formula & symmetry & case & method & result & expt. \\
\hline
Li$_{2}$ZrTeO$_{6}$ & R3, No. 146 & at 300 K & r2SCAN & lattice thermal conductivity 7.3 W/(m K); isotopically pure lattice thermal conductivity 7.3 W/(m K); lattice thermal conductivity in 100 nm grains 5.1 W/(m K); lattice thermal diffusivity 2.5 mm²/s; isochoric heat capacity 2.87 MJ/(m³ K); heat capacity weighted anharmonic linewidth percent of frequency 2.1 & thermal conductivity 4.86 W/(m K) (along c, 295 K) \\
Gd$_{2}$OSeF$_{2}$ & P6$_{3}$/m, No. 176 & at 300 K & r2SCAN & lattice thermal conductivity (a) 2.0 W/(m K); lattice thermal conductivity (b) 2.0 W/(m K); lattice thermal conductivity (c) 6.0 W/(m K) & - \\